Computed values

[r²SCAN] InAuCa (Pnma, #62): unit-cell edge length a = 7.371 Å, b = 4.600 Å, cell parameter along the c axis = 8.445 Å [experiment: a = 7.382, b = 4.594, c = 8.394 Å (diffraction, on the paper's own axes)]
[r²SCAN] Pt2Cu3Al4 (P2/m): unit-cell edge length a = 5.075 Å, b = 4.065 Å, cell parameter along the c axis = 6.812 Å
[HSE] Zn₃Sr₄SF₁₃ (P6̄2m, #189), middle impurity pair (remark: doubtful: the cell's symmetry or starting geometry may have kept it from a lower structure): minimum S–S separation = 4.015 Å
[r²SCAN] (001) Zn₂Fe surface (Cmcm, #63), slab thickness = 10.5 Å: avg. NN distance rNN = 2.557 Å, film thickness measured between the outermost atomic centers = 8.888 Å, minimum distance between any two atoms = 2.448 Å
[HSE06+D3(BJ)] CrI₃ (P3̄1m, #162), V_I⁰ defect, 24-atom cell, Cr-rich growth conditions (remark: doubtful: it includes the strain energy of another functional's geometry): formation energy = 0.87 eV
[HSE] (110) Al₄Pd₃Mn surface (P4/mmm, #123), slab thickness = 8.4 Å (remark: doubtful): work function φ = 4.70 eV
[r²SCAN] (101) InAg₂ surface (I4₁/amd, #141), slab thickness = 8.2 Å: avg. NN distance rNN = 2.901 Å, film thickness measured between the outermost atomic centers = 7.512 Å, minimum distance between any two atoms = 2.857 Å
[r²SCAN] LaTaO4 (C2/c): bulk modulus K = 139 GPa
[HSE06+D3] AlPS₄ (C2/m, #12), freestanding sheet, 1L: avg. NN distance rNN = 2.088 Å, vertical height h between the lowest and highest atoms = 3.675 Å, unit-cell edge length a = 7.314 Å, b = 10.80 Å
[PET-MAD-S 1.6 (machine-learned potential)] BiAg₂SrF₈ (P1̄, #2), Agᵢ⁰ defect, supercell size: 36 atoms, reference: pure elements (remark: doubtful): formation energy = 0.04 eV
[r²SCAN] HfNi6Sb (P4/mmm): unit-cell edge length a = 3.702 Å, cell parameter along the c axis = 7.345 Å
[SevenNet-l3i5 (machine-learned potential)] (001) SnSrF₆ surface (Fm3̄m, #225), slab thickness = 4.4 Å: surface formation energy = 0.37 J m-2